Computed values

Calculations on Ge₅Te₆ (space group C2/c) with r2SCAN meta-GGA yield an atomic volume of 31.9 Å³/atom.
With Boltzmann equation in PET-MAD, on a structure that the potential relaxed and DFT didn't, we obtain for CuHg₂AlTe₄ (space group Pmn2₁) (temperature: 300) a MLIP-BTE fraction of phonon thermal conductivity arising from intermode tunneling at 300 K of 5.60 %, a fractional four-phonon scattering rate Γ4/Γ_tot of heat-carrying phonons at 300 K from the Boltzmann transport equation (BTE) using an ML interatomic potential of 19.5 %, a phonon mean free path at which the normalized cumulative κL reaches 0.5 (BTE with an MLFF, T = 300 K) of 54.9 nm, a phonon thermal conductivity along a at 300 K from the BTE with MLIP force constants of 1.34 W/(m K), a lattice thermal conductivity along the b axis at 300 K from the Boltzmann transport equation with a machine-learning potential of 1.13 W/(m K) and a lattice thermal conductivity κL in the c direction at 300 K from the phonon BTE with a machine learning interatomic potential of 1.30 W/(m K).
Calculations on YCuW₂O₈ (space group P2/c) with HSE06 hybrid DFT yield a formation enthalpy of -2.29 eV atom⁻¹.
With r2SCAN meta-GGA, we obtain for the (101) facet of YPd₂Ge (space group Pnma) a surface energy per unit area of 1.32 J m⁻².
Calculations on Y₆TeO₁₂ (space group R3̄) with HSE06 hybrid DFT yield an a-axis lattice thermal conductivity at 300 K (BTE, HSE06) of 5.38 W/(m K), a κL along b at 300 K (BTE, HSE06) of 5.38 W/(m K), a c-axis lattice thermal conductivity at 300 K from the Boltzmann transport equation with HSE06 of 6.87 W/(m K), a Λ50 at 300 K (phonon BTE, HSE06) of 46.5 nm, a κL,avg (300 K, isotopically pure, BTE, HSE06) of 5.89 W/(m K) and a fraction of the scattering of heat-carrying phonons arising from four-phonon (4ph) processes in an HSE06 Boltzmann transport calculation at 300 K of 7.2 %.
Calculations on the (001) facet of NiCoS₄ (space group P2₁/c) with r2SCAN meta-GGA yield an E_vac − EF of 4.85 eV.
With r²SCAN+rVV10, we obtain for TaSe2 (space group P-6m2) an atomic volume of 22.3 Å³/atom. When TaSe2 (P63/mmc) is measured, the volume is 21.67 Å³/atom (diffraction).
Calculations on Nd₄GeTe₃ (space group I4/mmm) with r2SCAN meta-GGA yield a formation enthalpy of -1.58 eV atom⁻¹.
With r2SCAN meta-GGA, we obtain for the (061) facet of Fe₅B₂ (space group Cmmm) an E_vac − EF of 4.81 eV.
Calculations on Cs₂CdSnSe₄ (space group I4̄2m) with HSE06, with r²SCAN's spin-orbit correction yield a calculated photodiode band gap of 2.54 eV.
Calculations on the (10-10) surface of TiMnAs2 (space group P-3m1) with r2SCAN meta-GGA yield an E_vac − EF of 4.98 eV.
With r2SCAN meta-GGA, we obtain for the (314̄2) facet of Y₃RuO₆ (space group R3̄) (remark: may be polar) a surface energy per unit area of 1.36 J m⁻².
Calculations on the (121) surface of Ca2FeTaO6 (space group P21/m) with r2SCAN meta-GGA yield a surface energy per unit area of 1.15 J m⁻².
Calculations on InNb3O9 (space group Pmc21) with r2SCAN meta-GGA yield a magnetization M of 0.00 μ_B/atom.
With r²SCAN with independent particles and HSE06's gap, where absorption reaches 1 per μm, we obtain for TiGeO4 (space group Cmmm) (remark: 0.70 eV above the gap) a threshold energy hν for an absorption coefficient of 1 per micron of 3.60 eV.
Calculations on Sc₅Se₆ (space group C2/m) with anisotropic Eliashberg theory in r²SCAN yield a Tc within anisotropic Migdal-Eliashberg theory at the r2SCAN level of 0.3 K.
Calculations on CaMnF6 (space group R-3) with r²SCAN+U yield an atomic volume of 13.9 Å³/atom.
With r2SCAN meta-GGA, we obtain for the (010) facet of RbAgHfSe₃ (space group Cmcm) a surface energy per unit area of 0.27 J m⁻².
Calculations on orthorhombic calcium stannate with r2SCAN meta-GGA yield an energy separation to the next conduction band at the CBM of 2.65 eV, a minimum energy spacing between the highest and second-highest valence bands near the band edge of 0.00 eV, a hole effective mass in the lightest direction of 2.99 mₑ, a hole effective mass in the heaviest direction of 5.17 mₑ, a splitting between the spin-up and spin-down valence band maxima of 0.00 eV and an energy separation between the highest and second-highest valence bands at the VBM k-point of 0.00 eV.
Calculations on MoIrSi (space group Pnma) with r2SCAN meta-GGA yield a bulk elastic modulus of 275 GPa.
Calculations on Al₇BN₈ (space group Cm) with r2SCAN meta-GGA yield a modulus of elasticity in shear of 139 GPa and an E of 344 GPa.
Calculations on La4SnTe3 (space group P2/c) with phonons alone in r²SCAN, at 300 K yield an electronic mean free path ℓ at T = 300 K calculated with r²SCAN of 7.9 nm.
Calculations on MgZr₂Ga₂ (space group P4/mbm) with isotropic Eliashberg theory in r²SCAN yield an isotropic Migdal–Eliashberg critical temperature of 0.0 K.
With r²SCAN+rVV10, we obtain for TlAgO₂ (space group R3̄m) a modulus of elasticity in shear of 16 GPa and an E of 45 GPa.
With HSE06 hybrid DFT, we obtain for ordered In₀.₅Al₀.₅N (space group I4̄2d) (temperature: 300) a largest principal value of the lattice thermal conductivity tensor at 300 K (HSE06, phonon BTE) of 60.89 W/(m K), a κL,avg (300 K, isotopically pure, BTE, HSE06) of 59.07 W/(m K), a fraction of the scattering of heat-carrying phonons arising from four-phonon (4ph) processes in an HSE06 Boltzmann transport calculation at 300 K of 2.7 %, a Λ50 at 300 K (phonon BTE, HSE06) of 429.0 nm, an a-axis lattice thermal conductivity at 300 K (BTE, HSE06) of 60.89 W/(m K) and a κL along b at 300 K (BTE, HSE06) of 60.89 W/(m K).
With r2SCAN meta-GGA, we obtain for Cu2ZnGeTeS3 (space group P1) (temperature: 300) a r2SCAN-BTE phonon thermal conductivity at 300 K, maximised over all directions of 6.44 W/(m K), an isotopically pure average lattice thermal conductivity at 300 K (r2SCAN, BTE) of 6.33 W/(m K), a four-phonon scattering rate of heat-carrying phonons normalized to their total rate at 300 K (Boltzmann equation, r2SCAN functional) of 12.2 %, a phonon mean-free-path at a normalised accumulated thermal conductivity of 0.5 at 300 K (Peierls–Boltzmann equation, r²SCAN) of 133.2 nm, a lattice contribution to the thermal conductivity along a at 300 K (Boltzmann transport, r2SCAN functional) of 6.06 W/(m K) and a lattice thermal conductivity along the b axis at 300 K (BTE, r2SCAN) of 6.30 W/(m K).
With r²SCAN+rVV10, we obtain for indium sulfide (space group R3̄c) a ρ_calc of 4.91 g/cm3, an energy relative to competing phases of 9 meV/atom and an atomisation energy per atom of 3.67 eV atom⁻¹. As measured, In2S3 (I41/amd) has a density of 4.63 g/cm³ and a cohesive energy of 3.45 eV per atom (heats of formation).
With Boltzmann equation in r²SCAN, we obtain for PmCuOSe (space group P4/nmm) an average phonon linewidth-to-frequency ratio at 300 K from the Boltzmann transport equation with r2SCAN of 20.34 %.
With Boltzmann equation in r²SCAN, we obtain for chalcopyrite BeSiAs₂ a coherence fraction κC/(κP + κC) at 300 K from r2SCAN BTE calculations of 0.37 %, a r2SCAN Boltzmann-transport lattice thermal conductivity anisotropy (highest/lowest direction) at 300 K of 1.01, a lattice thermal conductivity along the least conductive direction at 300 K (BTE, r2SCAN) of 122.75 W/(m K), a mode-averaged phonon linewidth normalized by frequency at 300 K with the r2SCAN meta-GGA of 0.2 % and an orientation-averaged phonon thermal conductivity at 300 K from r²SCAN Boltzmann transport calculations of 123.26 W/(m K).
With HSE06 hybrid DFT, we obtain for Zn₂InPN₄ (space group Pmn2₁) a calculated minimum direct energy gap of 2.83 eV.
With r2SCAN meta-GGA, we obtain for zinc-blende boron phosphide a lattice contribution to the thermal conductivity along a at 300 K (Boltzmann transport, r2SCAN functional) of 470.27 W/(m K), a lattice thermal conductivity along the b axis at 300 K (BTE, r2SCAN) of 470.27 W/(m K), a κph ∥ c (300 K, BTE, r2SCAN) of 470.27 W/(m K), a phonon mean-free-path at a normalised accumulated thermal conductivity of 0.5 at 300 K (Peierls–Boltzmann equation, r²SCAN) of 631.1 nm, an isotopically pure average lattice thermal conductivity at 300 K (r2SCAN, BTE) of 523.76 W/(m K) and a four-phonon scattering rate of heat-carrying phonons normalized to their total rate at 300 K (Boltzmann equation, r2SCAN functional) of 2.0 %. Experiment gives it a thermal conductivity of 350 W/(m K) (300 K) and a thermal conductivity of 4.6 W/(cm K) (zincblende).
With r²SCAN+rVV10, we obtain for Li₄Ba₃Bi₄ (space group Immm) a majority-minus-minority spin polarisation of the current of 0.00 %, a root-mean-square Fermi speed ⟨v_F²⟩^(1/2) of 3.80 10⁵ m/s, a smallest principal plasma frequency of 0.56 eV, a resistivity–mean free path product of 112.8 10⁻¹⁶ Ω m², a ρ0λ along the optimal transport axis of 61.2 10⁻¹⁶ Ω m² and a ρλ along the worst axis of 463.2 10⁻¹⁶ Ω m².